Computed values

Compound, Space group, Case, Functional, Remark, Result, lab value
ZrN, P63/mmc, -, optB88-vdW, -, lowest optical phonon at the zone centre (negative if imaginary) 171.6 cm⁻¹, -
Cd3S2Se, P3m1, -1% biaxial strain in the (0001) plane, PBE, -, lattice constant a 4.213 Å; lattice constant c 10.53 Å; density 4.929 g/cm³; mean distance to the nearest neighbour 2.579 Å; shortest distance from S to its first shell of neighbours 2.560 Å; longest distance from S to its first shell of neighbours 2.576 Å, -
BaAl2HfO6, P21/m, -, PBEsol, -, hole mass (harmonic mean over directions) 1.399 m_e, -
LiCaTl2, F-43m, -, PBEsol, -, volume 25 Å³ per atom, -
SrCaRu2O6, P4/mmm, at 8 GPa, r2SCAN, -, theoretical band gap 0.0 eV, -
Ba2SnTiO6, Fm-3m, -, r2SCAN, -, mean electron effective mass 0.46 electron masses, -
wurtzite ZnS, -, "(10-10) biaxial strain, ε = +0.75%", Stillinger-Weber (force field), -, volume 20 Å³ per atom, unstrained ZnS (P63mc): volume = 19.81 Å³/atom (diffraction)
HgCl2, R-3m, -, rev-vdW-DF2, -, lowest optical phonon at the zone centre (negative if imaginary) 66.41 cm⁻¹, -
Cd2ZnS3, P3m1, -, PBEsol, -, volume 23 Å³ per atom, -
galena (PbS), -, -, PBE, -, volume 27 Å³ per atom, "volume = 25.86 Å³/atom (120 K, diffraction)"
cinnabar-type HgSe, -, "(0001) biaxial strain, ε = -1%", PBE+D3(BJ), -, "energy relative to the unstrained cell 0.700 meV/atom; mean in-plane stress, positive in tension -0.421 GPa", -
MnCo, P-6m2, -3% uniaxial strain along [0001], PET-MAD-S 1.6 (machine-learned potential), -, "energy relative to the unstrained cell 11.90 meV/atom; uniaxial stress, positive in tension -12.58 GPa", -
SnO2, P3221, -, GW (G0W0@PBE), -, theoretical smallest direct gap 3.215 eV, "SnO2 (rutile, P42/mnm): band gap = 3.5 eV"
w-BN, P63mc, +1% [1-100] uniaxial strain, HSE06@PBE, -, theoretical band gap 6.5 eV, unstrained BN (phase not stated): band gap = 6.0 eV
Hf2TiNb3N6, P3m1, -1.5% [11-20] uniaxial strain, PET-OMAD-S (machine-learned potential), -, "energy relative to the unstrained cell 2.586 meV/atom; uniaxial stress, positive in tension -5.085 GPa", -
t-Te, -, "under biaxial strain of +2% in the (0001) plane, other dimensions fixed", PBE, doubtful: the gap is so narrow that the bands may be inverted, mean electron effective mass 0.06 electron masses, unstrained Te (P3121): electron mass = 0.08 m_e (density-of-states)